DFT results

ordered AlP₀.₅As₀.₅ (R3m, rhombohedral) by PET-OMat-S+D3(BJ) (machine-learned potential) -> G_H 42.61 GPa, E_Hill 108.8 GPa, elastic modulus C11 146.5 GPa, elastic modulus C12 53.10 GPa, elastic modulus C13 43.65 GPa, elastic modulus C33 155.8 GPa
ordered Si₀.₅Ge₀.₅ (I4̄m2, tetragonal) by DFT (PBE) -> G_H 55.25 GPa, E_Hill 132.5 GPa, elastic modulus C11 155.2 GPa, elastic modulus C12 20.81 GPa, elastic modulus C13 45.12 GPa
WHf5Cr2N8 (Cm) by MACE-MPA-0 (machine-learned potential) (remark: not the ground state; doubtful) -> G_H 96.94 GPa, E_Hill 252.3 GPa, Voigt-Reuss-Hill Poisson ratio ν_VRH 0.301, longitudinal sound velocity v_l (polycrystalline) 5.316 km s⁻¹, polycrystalline transverse sound velocity 2.836 km s⁻¹, Debye temperature derived from elastic moduli 422.5 K
Mn6AlSi (Pm-3) by SevenNet-l3i5 (machine-learned potential) -> G_H 103.5 GPa, E_Hill 263.2 GPa, elastic modulus C11 442.5 GPa, elastic modulus C12 66.04 GPa, elastic modulus C44 67.78 GPa, Voigt-Reuss-Hill Poisson ratio ν_VRH 0.271
Fe₂CoZn intermetallic (P4/mmm, tetragonal), on the lattice of Fe2CoAl by PET-OMat-S (machine-learned potential) -> G_H 52.31 GPa, E_Hill 139.9 GPa, elastic modulus C11 163.3 GPa, elastic modulus C12 148.4 GPa, elastic modulus C13 109.3 GPa, elastic modulus C33 229.7 GPa
chalcopyrite MgSiN₂ by DFT (PBEsol) -> G_H 96.57 GPa, E_Hill 245.8 GPa, elastic modulus C11 312.3 GPa, elastic modulus C12 97.93 GPa, elastic modulus C13 156.9 GPa; vs experiment: MgSiN2 (Pna21): shear modulus 113 GPa (powder), Young's modulus 281 GPa (ceramic)
calcium aluminum tantalum oxide Ca₂AlTaO₆ (P4/mmm, tetragonal) by DFT (PBE) -> G_H 102.9 GPa, E_Hill 258.5 GPa, elastic modulus C11 375.5 GPa, elastic modulus C12 88.71 GPa, elastic modulus C13 93.75 GPa
Y3ScIn4B4N12 (P3m1) by DFT (PBEsol) -> G_H 48.08 GPa, E_Hill 121.5 GPa, elastic modulus C11 196.9 GPa, elastic modulus C12 70.92 GPa, elastic modulus C13 51.48 GPa
Co₃Fe intermetallic (Pm3̄m, cubic) by MACE-MPA-0 (machine-learned potential) -> G_H 47.11 GPa, E_Hill 127.7 GPa, elastic modulus C11 164.2 GPa, elastic modulus C12 137.6 GPa, elastic modulus C44 101.8 GPa
rhenium phosphide Re₃P (I4̄2m, tetragonal) by MACE-MPA-0 (machine-learned potential) -> G_H 99.59 GPa, E_Hill 274.3 GPa, elastic modulus C11 548.6 GPa, elastic modulus C12 362.5 GPa, elastic modulus C13 289.4 GPa, elastic modulus C33 430.3 GPa
lead tin telluride Pb₂SnTe₄ (Ama2, orthorhombic) by MACE-MPA-0 (machine-learned potential) -> G_H 4.26 GPa, E_Hill 11.71 GPa, Voigt-Reuss-Hill Poisson ratio ν_VRH 0.373, longitudinal sound velocity v_l (polycrystalline) 1.787 km s⁻¹, polycrystalline transverse sound velocity 0.805 km s⁻¹, Debye temperature derived from elastic moduli 80.68 K
IrCo2Ni (Pmm2) by PET-OMat-S (machine-learned potential) -> G_H 100.8 GPa, E_Hill 258.4 GPa, Voigt-Reuss-Hill Poisson ratio ν_VRH 0.282, longitudinal sound velocity v_l (polycrystalline) 5.084 km s⁻¹, polycrystalline transverse sound velocity 2.802 km s⁻¹, Debye temperature derived from elastic moduli 406.9 K